KBaPS4 (Pnma): theory against experiment

Volume: calculated: r2SCAN 28.44 Å³/atom; r²SCAN+rVV10 27.35 Å³/atom | expt.: 28.05 Å³/atom (diffraction)